Computed values

r2SCAN+U+rVV10 run on ScVCl₆ [C2/c] finished: hole density-of-states effective mass = 15 m_e, effective valence band density of states (300 K) = 1.5e+21 cm⁻³, spacing between the uppermost valence band and the next one of like spin = 0.02 eV
r2SCAN+rVV10 run on BiIn₂SnSe₄ [P2/m] finished: 6s orbital population per Bi atom (occupied states) = 2.0, occupied Bi 6s band centre relative to E_F = -11.01 eV, 6p orbital population per Bi atom (occupied states) = 2.4, 5s orbital population per In atom (occupied states) = 1.6, occupied In 5s band centre relative to E_F = -4.02 eV, 5p orbital population per In atom (occupied states) = 1.3
r2SCAN+rVV10 run on RbI₃O₈ [P4̄] finished: 4p orbital population per Rb atom (occupied states) = 6.0, centroid of the occupied Rb 4p PDOS (E_VBM = 0) = -7.66 eV, 5p orbital population per I atom (occupied states) = 2.2, centroid of the occupied I 5p PDOS (E_VBM = 0) = -4.82 eV, 2p orbital population per O atom (occupied states) = 4.9, centroid of the occupied O 2p PDOS (E_VBM = 0) = -2.01 eV
r2SCAN run on Zr2Ni2InSb [I-42d] finished: 4d orbital population per Zr atom (occupied states) = 3.1, centroid of the occupied Zr 4d PDOS (E_VBM = 0) = -1.89 eV, 3d orbital population per Ni atom (occupied states) = 8.8, centroid of the occupied Ni 3d PDOS (E_VBM = 0) = -1.93 eV, 5s orbital population per In atom (occupied states) = 1.2, centroid of the occupied In 5s PDOS (E_VBM = 0) = -5.75 eV
r2SCAN+rVV10 run on Sr₂PuS₄ [Pbam] finished: electron effective mass m* = 3.50 m_e
r2SCAN run on Zr₃Mo [Imm2] finished: σ_abs/V for a small spherical nanoparticle in water at λ = 400–700 nm = 12 μm²/μm³, σ_abs/V for a small spherical nanoparticle in water at λ = 700–1350 nm = 4.9 μm²/μm³
r2SCAN run on Y₃GaC [Imma] finished: real relative permittivity (n² − k²) at 633 nm = 4.5, absorptive part ε_2 of the complex permittivity for 633 nm light = 17
r2SCAN+U run on NiPtCm₂O₆ [P2₁/c] finished: E above hull = 0.0 meV atom⁻¹, density ρ = 11.6 g/cm³, net magnetic moment = 2 μB per formula unit, formation energy with SOC = -2.332 eV/atom
r2SCAN run on ordered Mg₀.₅Zn₀.₅Se₀.₅S₀.₅ [P3m1] finished: pressure coefficient of the band gap dE_g/dP = 69.0 meV/GPa, calculated band gap volume deformation potential = -4.26 eV, calculated direct-gap volume deformation potential a_V = -4.26 eV, bulk modulus −V(∂P/∂V) = 61.7 GPa
r2SCAN run on YRh₆In₅ [Cmmm] finished: average interband ε₂ between 800 and 2500 nm = 26
r2SCAN+rVV10 run on LaTeS [P4/nmm] finished: σ_abs/V for a small spherical nanoparticle in water at λ = 400–700 nm = 25 μm²/μm³, σ_abs/V for a small spherical nanoparticle in water at λ = 700–1350 nm = 6.2 μm²/μm³
r2SCAN+rVV10 run on BaPuS₃ [Pnma] finished: electron effective mass m* = 5.70 m_e
HSE06 run on Gd₂FeSbO₇ [Imma] finished: calculated minimum direct band gap = 3.61 eV, calculated band gap including spin-orbit coupling = 3.40 eV [experiment: Gd2FeSbO7 (cubic pyrochlore, Fd-3m): band gap = 2.15 eV (powder, UV-visible absorption)]
r2SCAN run on NbNi₂Pd₃ [Cmmm] finished: ⟨V_Bader⟩(Nb) = 12.3 Å^3, ⟨V_Bader⟩(Ni) = 11.9 Å^3, ⟨V_Bader⟩(Pd) = 15.6 Å^3
r2SCAN+U+rVV10 run on Tl₂AgVCl₆ [C2/m] finished: paramagnetic Curie temperature θ_p = -4.6 K
r2SCAN run on Rb3In(OH)6 [R-3c] finished: non-SOC r2SCAN band gap = 3.82 eV
r2SCAN run on Ti₆VIr₅ [Cmmm] finished: stiffness matrix element C44 = 88.5 GPa, stiffness matrix element C55 = 89.0 GPa, stiffness matrix element C66 = 119 GPa
r2SCAN run on pseudowollastonite-type BaGeO₃ finished: ⟨V_Bader⟩(Ba) = 25.2 Å^3, ⟨V_Bader⟩(Ge) = 8.7 Å^3, ⟨V_Bader⟩(O) = 18.2 Å^3
HSE06 run on Nb2Co2GaSb [I-42d] finished: calculated minimum direct band gap = 1.26 eV, calculated band gap including spin-orbit coupling = 1.23 eV, calculated spin-orbit-corrected direct band-gap energy = 1.23 eV
r2SCAN+U+rVV10 run on KDyVCl6 [P-31c] (remark: 4f levels left out) finished: calculated energy band gap = 3.4 eV
r2SCAN run on Fe₂NiB [Pnma] finished: Fe local moment = 2.51 Bohr magnetons, Ni local moment = 0.43 Bohr magnetons, B local moment = -0.16 Bohr magnetons
r2SCAN run on ScIr₅ [Cmmm] finished: calculated energy band gap = 0.0 eV
HSE06 run on RbSr₂NbO₅ [Immm] finished: calculated minimum direct band gap = 4.39 eV, calculated band gap including spin-orbit coupling = 4.31 eV
r2SCAN run on Ni₅GaAs₂ [Immm] finished: perceptual lightness L* = 79, a* value = 3, CIELAB b* = 10, CIE 1976 a,b chroma = 10
r2SCAN+rVV10 run on Cs₃ScNp₂Te₆ [C2/m] finished: Sc local moment = 0.03 Bohr magnetons, Np local moment = 3.85 Bohr magnetons
r2SCAN run on Zr₅Co₂Bi [I4/mcm] finished: bulk modulus −V(∂P/∂V) = 90.4 GPa
r2SCAN run on FeNi5Pd6 [P2/m] finished: μ_0M_s = 0.72 T, P(E_F) = -71 %
r2SCAN+U run on Cs₂NiF₆ [Fm3̄m] finished: E above hull = 0.0 meV atom⁻¹, density ρ = 4.14 g/cm³
HSE06 run on ordered Ba₂.₅Sr₀.₅Bi₂ [C2/m] finished: calculated minimum direct band gap = 0.09 eV, calculated band gap including spin-orbit coupling = 0.00 eV
r2SCAN+U run on LiCr₃O₈ [C2/m] finished: V_zz(Li) = -0.047 ×10²¹ V/m², (V_xx − V_yy)/V_zz at the Li site = 0.70, magnitude of e²qQ/h at the Li site = 0.046 MHz, max. NQR freq. (Li) = 0.025 MHz
r2SCAN run on BaIn(BF₄)F₂ [P1] finished: 5p orbital population per Ba atom (occupied states) = 5.9, centroid of the occupied Ba 5p PDOS (E_VBM = 0) = -11.49 eV, 5s orbital population per In atom (occupied states) = 1.8, centroid of the occupied In 5s PDOS (E_VBM = 0) = -1.18 eV, 5p orbital population per In atom (occupied states) = 0.5, centroid of the occupied In 5p PDOS (E_VBM = 0) = -3.00 eV
r2SCAN run on Cr₃NiB₆ [Amm2] finished: product of resistivity and electron mean free path along the least favourable axis = 38.3 ×10⁻¹⁶ Ω m²